DFT results

CsKPdBr4 in I-4m2 | r2SCAN-L | formation energy -1.4 eV per atom
AgCu8 in I4/mmm, +1.6% biaxial strain in the (001) plane | DFT-PBEsol | mean in-plane stress, positive in tension 1.584 GPa
NiZnAs in F-43m | MACE-MPA-0 (machine-learned potential) | volume 16 Å³ per atom
K3Rh3Te5Se in Cm | DFT-PBEsol (remark: doubtful) | mean electron effective mass 0.21 electron masses
AlZn in I4_1/amd | DFT-PBEsol | volume 15 Å³ per atom
Zr2WV3 in R-3m | r2SCAN+rVV10+SOC | density of states within about 0.2 eV of the Fermi level 1.397 states/eV per atom
Ca2LaFeO6 in Fm-3m | MACE-MPA-0 (machine-learned potential) (remark: not the ground state; without LO-TO splitting) | highest zone-center phonon frequency 649 cm⁻¹
K3AgCl4 in Cmmm | evGW0@r2SCAN | calculated band gap 6.0 eV
ScHfNi2 in Cmmm | SCAN+rVV10 | density of states within about 0.4 eV of the Fermi level 0.738 states/eV per atom
Pb8SSe6Te in Cmmm | DFT-PBEsol | volume 29 Å³ per atom
Sc2In2AlN5 in R-3m | DFT-PBEsol | mean electron effective mass 0.43 electron masses
Pb2Sn2SSe3 in Pmm2 | DFT-r2SCAN | longest distance from Se to its first shell of neighbours 3.226 Å
CuCd2As2O8 in P-1 | DFT-r2SCAN | calculated band gap 1.7 eV
Zr4PdAg in P4/mmm | PET-OMat-S (machine-learned potential) | volume 21 Å³ per atom
Mg2SnSiP4 in I-4 | DFT-HSE06 (remark: without LO-TO splitting) | highest zone-center phonon frequency 472 cm⁻¹
AlInWO6 in P312, -1% biaxial strain in the (10-10) plane | DFT-r2SCAN | volume 10 Å³ per atom
copper(I) selenide in C2/m | r2SCAN+D3(BJ) | density of states within about 0.2 eV of the Fermi level 0.144 states/eV per atom
Sc6SiGeC2 in Fm-3m, +0.8% biaxial strain in the (001) plane | DFT (LDA) | calculated band gap 0.0 eV
InMnGaF6 in P312, +3% biaxial strain in the (0001) plane | DFT-HSE06 | lattice constant a 5.626 Å | density 3.719 g/cm³ | longest distance from F to its first shell of neighbours 2.164 Å
Mg3SeTe2 in I-4m2 | DFT-PBEsol | elastic constant C33 47.06 GPa | elastic constant C44 17.58 GPa | Poisson's ratio (Hill average) 0.358 | longitudinal speed of sound in a polycrystal 3.928 km/s | transverse speed of sound in a polycrystal 1.848 km/s | elastic Debye temperature 197.5 K
CsIrS2 in R-3m | DFT (LDA) | hole mass (harmonic mean over directions) 0.758 m_e
zinc-blende cadmium selenide in F-43m, -1% biaxial strain in the (110) plane | DFT (LDA) | calculated band gap 0.3 eV [expt.: unstrained CdSe (zinc blende, F-43m): band gap 1.71 eV]
SnS in Pnma, +2.4% uniaxial strain along [001], other dimensions held | RS-DDH | calculated smallest direct gap 1.077 eV [expt.: unstrained SnS (orthorhombic puckered-layer (Pmcn), Pnma): smallest direct gap 1.28 eV (300 K, polarized reflection/transmission)]
PtRh3 in Pmm2, on the lattice of PtAu3 | DFT-r2SCAN | calculated band gap 0.0 eV